Simulation summary

NaSb in P2_1/c, no. 14 by r²SCANh -> E_form -0.5 eV/atom [measured: formation enthalpy -64 kJ/mol, or -0.33 eV/atom (298 K, thermochemical tables)]
chlorargyrite (silver monochloride), with r2SCAN cell and atomic positions by r²SCAN with independent particles and G0W0's gap, at long wavelengths -> refractive index n 2.03, refractive index anisotropy (Δn) 0.000 [measured: refractive index 2.071 (cubic, 293 K)]
cubic silicon diphosphate in Pa-3, no. 205 by rVV10 -> atomic volume 11 Å3/atom [measured: SiP2O7 (P21/c): volume 10.88 Å³/atom (diffraction)]
AlB2-type CrB2 in P6/mmm by r²SCAN+D4 -> atomic volume 8 Å3/atom [measured: volume 7.82 Å³/atom (diffraction)]